Benchmark for ZrB12 (Fm-3m)

Lattice constant a. Calculations give 7.402 Å with vdW-DF-cx, 7.309 Å with DFT-LDA, 7.401 Å with DFT (PBE), 7.392 Å with r2SCAN meta-GGA, 7.369 Å with HSE06 hybrid DFT, 7.367 Å with r2SCAN+D3, 7.365 Å with DFT (PBEsol), 7.404 Å with B3LYP, 7.368 Å with revTPSS, 7.367 Å with PBE0, 7.344 Å with PBE+D3, 7.387 Å with r2SCAN+rVV10, 7.344 Å with HSEsol and 7.408 Å with optB88-vdW. Measurements give 7.408 Å (cubic) and 7.402 Å (cubic UB12-type, single crystal, 293 K, single-crystal XRD).

Superconducting temperature. Calculations give 6.5 K with r2SCAN, by Allen and Dynes formula, 5.2 K with isotropic Eliashberg theory in r2SCAN, 2.6 K with anisotropic Eliashberg theory in PBEsol, 2.7 K with isotropic Eliashberg theory in PBEsol, 6.3 K with r2SCAN, by McMillan's formula, 5.2 K with anisotropic Eliashberg theory in r2SCAN and 5.2 K with r2SCAN meta-GGA. Measurements give 5.82 K, 6 K (UB12 type, single crystal), 5.85 K (UB12 type (D2b)) and 5.8 K (UB12 type).

Resistivity at 300 K. Calculations give 20 μΩ cm with r2SCAN meta-GGA. Measurements give 17.95 μΩ cm (cubic dodecaboride (UB12 type), single crystal, 300 K, DC four-lead resistivity).

Plasma energy. Calculations give 6.67 eV with r2SCAN, from the Fermi surface, 6.6 eV with r2SCAN meta-GGA and 6.57 eV with PBEsol, from the Fermi surface. Measurements give 5.5 eV (at 25 K, by infrared reflectivity and ellipsometry, on a single crystal).

C12. Calculations give 132 GPa with SCAN, 146 GPa with DFT-LDA, 129 GPa with revPBE, 116 GPa with vdW-DF2, 131 GPa with MS2, 138 GPa with revTPSS, 139 GPa with HSE06 hybrid DFT, 152 GPa with PBE0, 141 GPa with r2SCANh, 133 GPa with DFT (PBE), 140 GPa with DFT (PBEsol), 135 GPa with r2SCAN+rVV10, 134 GPa with r2SCAN meta-GGA and 132 GPa with BEEF-vdW. In the lab it is 129 GPa (low-temperature measurement).

Bulk modulus. Calculations give 230 GPa with rVV10, 242 GPa with PBE+D3, 235 GPa with rev-vdW-DF2, 246 GPa with HSE06 hybrid DFT, 239 GPa with r2SCAN meta-GGA, 241 GPa with DFT (PBEsol), 247 GPa with PBE0, 236 GPa with B3LYP, 234 GPa with DFT (PBE), 245 GPa with revPBE+D3, 251 GPa with DFT-LDA, 237 GPa with vdW-DF3-opt2, 233 GPa with vdW-DF-cx and 231 GPa with optB88-vdW. Measurements give 234 GPa (from elastic constants measured at low temperature).